Calculated properties

| crystal | space group | case | functional | atomic volume [Å³ per atom] | experimental value |
|---|---|---|---|---|---|
| Li2CuAs | Fm-3m | - | PET-MAD-S 1.6 (machine-learned potential) | 13 | - |
| TaV3O8 | Cmmm, #65 | (100) biaxial strain, ε = -0.8% | PET-OMat-S (machine-learned potential) | 11 | - |
| LiBiCl6 | R-3 | -1% uniaxial strain along [0001] | PET-OMat-S (machine-learned potential) | 27 | - |
| ordered PtGe0.25Si0.75 | Pm, #6 | -2% uniaxial strain parallel to [100] | LDA | 15 | - |
| Si6C5Ge | Cm, #8 | - | PET-OMAD-S (machine-learned potential) | 12 | - |
| Sr2TiNbO6 | P4/mmm | +1.6% uniaxial strain along [100] | PBE | 13 | - |
| α-B6O | - | +0.8% uniaxial strain parallel to [1-100] | PBEsol | 7 | unstrained B6O (R-3m): volume = 7.37 Å³/atom (diffraction) |
| Ta3Nb3Sn2 | Pmm2 | -1% uniaxial strain along [100] | PBEsol | 18 | - |